DFT results

Q: What does rigid-ion Morse (force field) give for ScAlO3 (space group R3c)?
A: The Hill-averaged shear modulus GH is 106.2 GPa, the VRH-averaged elastic modulus E is 272.9 GPa, the elastic stiffness c11 is 408.3 GPa, the elastic stiffness c12 is 170.7 GPa, the elastic stiffness c13 is 119.5 GPa and the elastic stiffness c33 is 302.5 GPa.
Measurements on ScAlO3 (perovskite, Pnma) find a shear modulus of 140 GPa (isotropic aggregate value).

Q: What does MACE-MPA-0 (machine-learned potential) give for YIn2N3 (space group Immm, No. 71)?
A: The Hill-averaged shear modulus GH is 88.10 GPa and the VRH-averaged elastic modulus E is 221.7 GPa.

Q: What does SevenNet-0 (machine-learned potential) give for SrPbO3 (space group Imma, No. 74)?
A: The Hill-averaged shear modulus GH is 41.93 GPa, the VRH-averaged elastic modulus E is 110.6 GPa, the ΔE (vs. Cmcm phase) is 7.23 meV atom⁻¹, the Poisson's ratio (Voigt–Reuss–Hill average) is 0.319, the longitudinal wave velocity of the polycrystalline aggregate is 4.632 km s⁻¹ and the aggregate shear-wave velocity VS is 2.388 km s⁻¹.

Q: What does r²SCAN give for wurtzite AlSb (in the unit cell of GaSb)?
A: The Hill-averaged shear modulus GH is 31.90 GPa, the VRH-averaged elastic modulus E is 81.72 GPa, the elastic stiffness c11 is 109.4 GPa, the elastic stiffness c12 is 43.58 GPa and the elastic stiffness c13 is 31.41 GPa.
In the lab, unstrained AlSb (F-43m) shows a shear modulus of 32.5 GPa (isotropic average) and a Young's modulus of 83 GPa (polycrystal, 298 K).

Q: What does DFT-LDA give for Ga3SbAs2 (space group P3m1)?
A: The Hill-averaged shear modulus GH is 38.32 GPa, the VRH-averaged elastic modulus E is 96.23 GPa, the elastic stiffness c11 is 120.4 GPa, the elastic stiffness c12 is 42.45 GPa, the elastic stiffness c13 is 32.37 GPa and the elastic stiffness c33 is 135.3 GPa.

Task: estimate the GGA-PBEsol result for Y2HfGeO7 (space group Cm, No. 8).
Answer: Hill-averaged shear modulus GH 39.16 GPa, VRH-averaged elastic modulus E 105.3 GPa, Poisson's ratio (Voigt–Reuss–Hill average) 0.344, longitudinal wave velocity of the polycrystalline aggregate 5.496 km s⁻¹ and aggregate shear-wave velocity VS 2.679 km s⁻¹

Q: What does PET-OMat-S (machine-learned potential) give for Al4PAs3 (space group P3m1, No. 156)?
A: The Hill-averaged shear modulus GH is 41.39 GPa, the VRH-averaged elastic modulus E is 103.4 GPa, the elastic stiffness c11 is 128.7 GPa, the elastic stiffness c12 is 45.12 GPa, the elastic stiffness c13 is 31.28 GPa and the elastic stiffness c33 is 145.2 GPa.

Q: What does PET-OMat-S (machine-learned potential) give for K3Co2Cl7 (space group I4/mmm, No. 139)?
A: The Hill-averaged shear modulus GH is 11.26 GPa, the VRH-averaged elastic modulus E is 29.57 GPa, the elastic stiffness c11 is 42.93 GPa, the elastic stiffness c12 is 15.74 GPa, the elastic stiffness c13 is 19.05 GPa and the elastic stiffness c33 is 44.85 GPa.

Q: What does GFN1-xTB (tight binding) give for w-InN?
A: The Hill-averaged shear modulus GH is 28.55 GPa, the VRH-averaged elastic modulus E is 76.22 GPa, the elastic stiffness c11 is 118.8 GPa, the elastic stiffness c12 is 57.00 GPa, the elastic stiffness c13 is 52.35 GPa and the elastic stiffness c33 is 131.1 GPa.
When InN (P63mc) is measured, the C12 is 104 GPa (298 K). When InN (P63mc) is measured, the C11 is 225 GPa (film, grazing-incidence inelastic x-ray scattering), the C13 is 108 GPa (film, grazing-incidence inelastic x-ray scattering) and the C33 is 265 GPa (film, grazing-incidence inelastic x-ray scattering).

Task: estimate the PET-MAD-S 1.6 (machine-learned potential) result for InGaAl3P5 (space group Imm2, No. 44).
Answer: Hill-averaged shear modulus GH 43.87 GPa and VRH-averaged elastic modulus E 110.5 GPa

Q: What does GFN1-xTB (tight binding) give for CuPt-ordered GaAlAs2 (space group R3m, No. 160)?
A: The Hill-averaged shear modulus GH is 29.04 GPa, the VRH-averaged elastic modulus E is 75.23 GPa, the Poisson's ratio (Voigt–Reuss–Hill average) is 0.295, the Vickers hardness (empirical model) is 4.385 GPa, the longitudinal wave velocity of the polycrystalline aggregate is 4.722 km s⁻¹ and the aggregate shear-wave velocity VS is 2.545 km s⁻¹.

Task: estimate the PET-MAD-S 1.6+D3(BJ) (machine-learned potential) result for TaN (space group I41md, No. 109).
Answer: Hill-averaged shear modulus GH 245.5 GPa, VRH-averaged elastic modulus E 570.1 GPa, elastic stiffness c11 647.4 GPa, elastic stiffness c12 111.8 GPa, elastic stiffness c13 100.1 GPa and elastic stiffness c33 607.5 GPa
Measurements on TaN (hexagonal) find a Young's modulus of 590 GPa.

Task: estimate the MACE-MPA-0 (machine-learned potential) result for HfSi4C5 (space group I-4, No. 82).
Answer: Hill-averaged shear modulus GH 82.24 GPa, VRH-averaged elastic modulus E 215.5 GPa, elastic stiffness c11 282.1 GPa, elastic stiffness c12 127.3 GPa, elastic stiffness c13 157.7 GPa and elastic stiffness c33 254.6 GPa

Q: What does SevenNet-l3i5+D3(BJ) (machine-learned potential) give for TiPtS4 (space group P2/m, No. 10)?
A: The Hill-averaged shear modulus GH is 27.80 GPa, the VRH-averaged elastic modulus E is 72.49 GPa and the Poisson's ratio (Voigt–Reuss–Hill average) is 0.304.

Task: estimate the Stillinger-Weber (force field) result for Cd2SeTe (space group P3m1, No. 156).
Answer: Hill-averaged shear modulus GH 24.31 GPa, VRH-averaged elastic modulus E 62.29 GPa, elastic stiffness c11 80.79 GPa, elastic stiffness c12 32.24 GPa, elastic stiffness c13 28.69 GPa and elastic stiffness c33 86.10 GPa

Task: estimate the MACE-MPA-0+D3(BJ) (machine-learned potential) result for K8SeO3 (space group Pm-3m, No. 221).
Answer: Hill-averaged shear modulus GH 7.34 GPa, VRH-averaged elastic modulus E 20.16 GPa, elastic stiffness c11 53.04 GPa, elastic stiffness c12 13.49 GPa, elastic stiffness c44 3.21 GPa and Poisson's ratio (Voigt–Reuss–Hill average) 0.374

Q: What does PET-OMat-S (machine-learned potential) give for Sc3BPb (space group Pm-3m)?
A: The Hill-averaged shear modulus GH is 68.43 GPa, the VRH-averaged elastic modulus E is 160.9 GPa, the elastic stiffness c11 is 191.3 GPa, the elastic stiffness c12 is 28.23 GPa, the elastic stiffness c44 is 60.86 GPa and the Poisson's ratio (Voigt–Reuss–Hill average) is 0.175.

Q: What does GGA-PBEsol give for Sn6S5Se (space group P-3m1, No. 164) (in the unit cell of Pb6S5Se)?
A: The Hill-averaged shear modulus GH is 28.62 GPa, the VRH-averaged elastic modulus E is 70.07 GPa, the elastic stiffness c11 is 78.52 GPa, the elastic stiffness c12 is 20.31 GPa, the elastic stiffness c13 is 28.50 GPa and the elastic stiffness c33 is 69.36 GPa.

Task: estimate the SevenNet-l3i5 (machine-learned potential) result for AlInGaN3 (space group I4mm).
Answer: Hill-averaged shear modulus GH 72.93 GPa, VRH-averaged elastic modulus E 191.8 GPa, elastic stiffness c11 417.0 GPa, elastic stiffness c12 49.20 GPa, elastic stiffness c13 102.5 GPa and elastic stiffness c33 239.7 GPa

Task: estimate the GGA-PBE result for Pd2AgAu (space group Fm-3m, No. 225).
Answer: Hill-averaged shear modulus GH 26.66 GPa, VRH-averaged elastic modulus E 75.14 GPa, elastic stiffness c11 139.1 GPa, elastic stiffness c12 137.7 GPa, elastic stiffness c44 85.54 GPa and Poisson's ratio (Voigt–Reuss–Hill average) 0.409

Task: estimate the vdW-DF-cx result for Al2NP (space group R3m, No. 160).
Answer: Hill-averaged shear modulus GH 47.79 GPa, VRH-averaged elastic modulus E 125.0 GPa, elastic stiffness c11 163.7 GPa, elastic stiffness c12 71.22 GPa, elastic stiffness c13 65.97 GPa and elastic stiffness c33 256.5 GPa

Task: estimate the EAM (force field) result for Ni2Cu3Al2 (space group R3m, No. 160) (remark: doubtful: it relaxed to a cell whose proportions differ from the given one's by over 8%).
Answer: Hill-averaged shear modulus GH 25.74 GPa, VRH-averaged elastic modulus E 68.98 GPa, elastic stiffness c11 115.2 GPa, elastic stiffness c12 52.59 GPa, elastic stiffness c13 41.89 GPa and elastic stiffness c33 145.1 GPa

Q: What does PET-MAD-S 1.6+D3(BJ) (machine-learned potential) give for Si3N4 (space group Fd-3m) (on the lattice of Ge3N4)?
A: The Hill-averaged shear modulus GH is 170.9 GPa, the VRH-averaged elastic modulus E is 361.4 GPa, the elastic stiffness c11 is 273.9 GPa, the elastic stiffness c12 is 67.20 GPa, the elastic stiffness c44 is 239.3 GPa and the Poisson's ratio (Voigt–Reuss–Hill average) is 0.057.
Experimentally, unstrained Si3N4 (P63/m) has a Young's modulus of 320 GPa (ceramic, 298 K, hot-pressed, density 3.12 g/cm3). Experimentally, unstrained Si3N4 (phase not stated) has a shear modulus of 126 GPa and a Poisson's ratio of 0.26 (298 K).

Task: estimate the MACE-MPA-0 (machine-learned potential) result for Be4TeS7 (space group F-43m, No. 216).
Answer: Hill-averaged shear modulus GH 22.73 GPa, VRH-averaged elastic modulus E 58.76 GPa, elastic stiffness c11 70.99 GPa, elastic stiffness c12 35.27 GPa, elastic stiffness c44 26.71 GPa and Poisson's ratio (Voigt–Reuss–Hill average) 0.292

Q: What does PET-OMat-S (machine-learned potential) give for CsCl-type SiRu (space group Pm-3m, No. 221)?
A: The Hill-averaged shear modulus GH is 117.8 GPa, the VRH-averaged elastic modulus E is 305.2 GPa, the elastic stiffness c11 is 493.7 GPa, the elastic stiffness c12 is 126.0 GPa and the elastic stiffness c44 is 86.75 GPa.

Task: estimate the PET-MAD-S 1.6 (machine-learned potential) result for NaTlIn2C2 (space group P-6m2, No. 187).
Answer: Hill-averaged shear modulus GH 22.11 GPa, VRH-averaged elastic modulus E 57.20 GPa, elastic stiffness c11 132.6 GPa, elastic stiffness c12 65.03 GPa, elastic stiffness c13 13.42 GPa and elastic stiffness c33 46.42 GPa

Task: estimate the GGA-PBE result for galena (PbS) (space group Fm-3m).
Answer: Hill-averaged shear modulus GH 30.40 GPa, VRH-averaged elastic modulus E 76.61 GPa, elastic stiffness c11 125.9 GPa, elastic stiffness c12 16.81 GPa and elastic stiffness c44 20.12 GPa
As measured, PbS (Fm-3m) has a shear modulus of 32.6 GPa (galena, isotropic mean value for mineral), a Young's modulus of 84 GPa (cubic, 293 K, polycrystal average from single-crystal data), a C11 of 127 GPa (galena, single crystal, 298 K), a C12 of 29.8 GPa (galena, single crystal, 298 K) and a C44 of 24.8 GPa (300 K).

Q: What does GGA-PBEsol give for Al3As2Sb (space group I-4m2, No. 119) (in the unit cell of Ga3As2Sb)?
A: The Hill-averaged shear modulus GH is 35.00 GPa, the VRH-averaged elastic modulus E is 89.86 GPa, the elastic stiffness c11 is 123.8 GPa, the elastic stiffness c12 is 31.34 GPa and the elastic stiffness c13 is 53.61 GPa.

Task: estimate the PET-OMat-S (machine-learned potential) result for Ga2AlSb3 (space group I-4m2, No. 119).
Answer: Hill-averaged shear modulus GH 29.83 GPa, VRH-averaged elastic modulus E 73.92 GPa, elastic stiffness c11 91.73 GPa, elastic stiffness c12 16.86 GPa, elastic stiffness c13 33.27 GPa and elastic stiffness c33 74.88 GPa

Task: estimate the rVV10 result for W4S3Te5 (space group P3m1, No. 156).
Answer: Hill-averaged shear modulus GH 33.39 GPa, VRH-averaged elastic modulus E 81.48 GPa, elastic stiffness c11 156.1 GPa, elastic stiffness c12 31.14 GPa, elastic stiffness c13 14.53 GPa and elastic stiffness c33 57.91 GPa

Task: estimate the MACE-MPA-0 (machine-learned potential) result for K3Br2I (space group I4/mmm).
Answer: Hill-averaged shear modulus GH 6.09 GPa, VRH-averaged elastic modulus E 15.63 GPa, elastic stiffness c11 19.58 GPa, elastic stiffness c12 11.16 GPa, elastic stiffness c13 5.12 GPa and elastic stiffness c33 26.39 GPa

Task: estimate the MACE-MPA-0 (machine-learned potential) result for Ni2AgSn (space group Fm-3m, No. 225).
Answer: Hill-averaged shear modulus GH 31.29 GPa, VRH-averaged elastic modulus E 86.98 GPa, elastic stiffness c11 142.2 GPa, elastic stiffness c12 126.2 GPa, elastic stiffness c44 70.41 GPa and Poisson's ratio (Voigt–Reuss–Hill average) 0.390